{"compound": "fluorite-type LuH2", "space_group": "Fm-3m", "system": "-1% biaxial strain in the (111) plane", "method": "PBEsol", "remark": "without LO-TO splitting", "top optical phonon [cm⁻¹]": 1228, "measured": "unstrained LuH2 (Fm-3m): highest zone-centre phonon 1200 cm⁻¹ (powder, Raman spectroscopy)"}
{"compound": "PtTiSi", "space_group": "Pnma, orthorhombic", "system": "-4.5% equibiaxial strain in (001)", "method": "r2SCAN", "remark": "without LO-TO splitting", "top optical phonon [cm⁻¹]": 473}
{"compound": "tungsten trioxide (WO3)", "space_group": "P-42_1m, tetragonal", "system": "+1.5% [110] uniaxial strain, lateral dimensions fixed", "method": "r2SCAN", "remark": "without LO-TO splitting", "top optical phonon [cm⁻¹]": 1041}
{"compound": "Ga8As7P", "space_group": "P3m1", "system": "-2.4% biaxial strain in the (0001) plane, other dimensions held", "method": "GFN1-xTB (tight binding)", "remark": "without LO-TO splitting", "top optical phonon [cm⁻¹]": 337}
{"compound": "PbSrPI", "space_group": "Pmm2, orthorhombic", "method": "PET-OMAD-S+D3(BJ) (machine-learned potential)", "remark": "without LO-TO splitting", "top optical phonon [cm⁻¹]": 283}
{"compound": "cassiterite (tin dioxide)", "method": "PBE", "remark": "without LO-TO splitting", "top optical phonon [cm⁻¹]": 707, "measured": "highest zone-centre phonon 776 cm⁻¹ (rutile, single crystal, B2g, Raman)"}
{"compound": "wurtzite GaN", "space_group": "P63mc", "system": "+1.8% shear strain between [0001] and [11-20]", "method": "PBE", "remark": "without LO-TO splitting", "top optical phonon [cm⁻¹]": 653, "measured": "unstrained GaN (P63mc): highest zone-centre phonon 692 cm⁻¹ (300 K, inelastic x-ray scattering)"}
{"compound": "Ga2InLuO6", "space_group": "P-3m1, trigonal", "method": "SevenNet-l3i5 (machine-learned potential)", "remark": "without LO-TO splitting", "top optical phonon [cm⁻¹]": 641}
{"compound": "HgSrPBr", "space_group": "Pmm2, orthorhombic", "system": "uniaxially strained by +2% along [001]", "method": "PET-OMAD-S+D3(BJ) (machine-learned potential)", "remark": "without LO-TO splitting", "top optical phonon [cm⁻¹]": 347}
{"compound": "MoWS2Se2", "system": "2D sheet, biaxially strained in plane by +0.8%", "method": "PET-OMAD-S (machine-learned potential)", "remark": "without LO-TO splitting", "top optical phonon [cm⁻¹]": 426}
{"compound": "PbInAsI2", "space_group": "P-6m2, hexagonal", "method": "rVV10", "remark": "without LO-TO splitting", "top optical phonon [cm⁻¹]": 238}
{"compound": "SnGe4Si7", "space_group": "Cm", "method": "PET-MAD-S 1.6 (machine-learned potential)", "remark": "without LO-TO splitting", "top optical phonon [cm⁻¹]": 480}
{"compound": "WIn2O6", "space_group": "P4_2/mnm, tetragonal", "system": "-2% equibiaxial strain in (001)", "method": "PBE", "remark": "without LO-TO splitting", "top optical phonon [cm⁻¹]": 826}
{"compound": "VHfB2", "space_group": "Pmc2_1, orthorhombic", "method": "PET-MAD-S 1.6 (machine-learned potential)", "remark": "without LO-TO splitting", "top optical phonon [cm⁻¹]": 737}
{"compound": "SrHfP2", "space_group": "R-3m", "system": "at 1.5 GPa", "method": "SevenNet-l3i5 (machine-learned potential)", "remark": "without LO-TO splitting", "top optical phonon [cm⁻¹]": 307}
{"compound": "aluminum arsenide (AlAs)", "space_group": "P6_3mc, hexagonal", "system": "using the AlP cell parameters", "method": "PBE", "remark": "without LO-TO splitting", "top optical phonon [cm⁻¹]": 401, "measured": "unstrained AlAs (zinc blende, F-43m): highest zone-centre phonon 363 cm⁻¹ (Raman)"}
{"compound": "diamond cubic tin", "method": "LDA", "remark": "without LO-TO splitting", "top optical phonon [cm⁻¹]": 194, "measured": "Sn (alpha-Sn, diamond structure, Fd-3m): highest zone-centre phonon 197 cm⁻¹ (film, Raman spectroscopy)"}
{"compound": "Sn2CSi5", "space_group": "P-42m, tetragonal", "method": "PBEsol", "remark": "without LO-TO splitting", "top optical phonon [cm⁻¹]": 559}
{"compound": "wurtzite indium arsenide", "space_group": "P6_3mc, hexagonal", "system": "+2% (0001) biaxial strain, out-of-plane dimension fixed", "method": "GFN1-xTB (tight binding)", "remark": "without LO-TO splitting", "top optical phonon [cm⁻¹]": 218, "measured": "InAs (P63mc): highest zone-centre phonon 217.2 cm⁻¹ (nanostructure, 78 K, Raman scattering)"}
{"compound": "In4Se3S", "space_group": "P3m1, trigonal", "method": "LDA", "remark": "without LO-TO splitting", "top optical phonon [cm⁻¹]": 267}
{"compound": "Al4SbAs2P", "space_group": "P-42m, tetragonal", "method": "PET-OMat-S (machine-learned potential)", "remark": "without LO-TO splitting", "top optical phonon [cm⁻¹]": 380}
{"compound": "Sc2In2BN5", "space_group": "Cm", "method": "PET-OMat-S+D3(BJ) (machine-learned potential)", "remark": "without LO-TO splitting", "top optical phonon [cm⁻¹]": 1122}
{"compound": "Cu2O", "space_group": "Pn-3m", "system": "+1.2% biaxial strain in the (111) plane", "method": "rigid-ion Morse (force field)", "remark": "without LO-TO splitting", "top optical phonon [cm⁻¹]": 691, "measured": "unstrained Cu2O (Pn-3m): highest zone-centre phonon 79 meV (Γ4- (Γ15-) mode)"}
{"compound": "ZnCd2MgO4", "space_group": "P3m1, trigonal", "method": "PBEsol", "remark": "without LO-TO splitting", "top optical phonon [cm⁻¹]": 594}
{"compound": "AlGa3As4", "space_group": "P3m1, trigonal", "method": "PBE", "remark": "without LO-TO splitting", "top optical phonon [cm⁻¹]": 354}
{"compound": "ZnCaO2", "space_group": "P-4m2, tetragonal", "system": "+1.5% equibiaxial strain in (001)", "method": "MACE-MPA-0+D3(BJ) (machine-learned potential)", "remark": "without LO-TO splitting", "top optical phonon [cm⁻¹]": 467}
{"compound": "BaPbPI", "space_group": "Pmm2", "method": "PBEsol", "remark": "without LO-TO splitting", "top optical phonon [cm⁻¹]": 257}
{"compound": "HgZnSeTe", "space_group": "P3m1, trigonal", "method": "SevenNet-0 (machine-learned potential)", "remark": "without LO-TO splitting", "top optical phonon [cm⁻¹]": 175}
{"compound": "wurtzite boron nitride", "system": "+1% equibiaxial strain in (10-10)", "method": "PBE", "remark": "without LO-TO splitting", "top optical phonon [cm⁻¹]": 1097, "measured": "unstrained BN (hexagonal, AA' stacking, P63/mmc): highest zone-centre phonon 1367 cm⁻¹ (infrared spectroscopy)"}
{"compound": "tetragonal calcium tungstate", "method": "PET-OMAD-S+D3(BJ) (machine-learned potential)", "remark": "without LO-TO splitting", "top optical phonon [cm⁻¹]": 904, "measured": "highest zone-centre phonon 912 cm⁻¹ (scheelite, quoted from earlier observation)"}
{"compound": "Ga3Al", "space_group": "I4/mmm", "system": "at 16 GPa", "method": "PET-OMat-S (machine-learned potential)", "remark": "without LO-TO splitting", "top optical phonon [cm⁻¹]": 270}
{"compound": "Mg3SSe2", "space_group": "P3m1, trigonal", "method": "SevenNet-0 (machine-learned potential)", "remark": "without LO-TO splitting", "top optical phonon [cm⁻¹]": 330}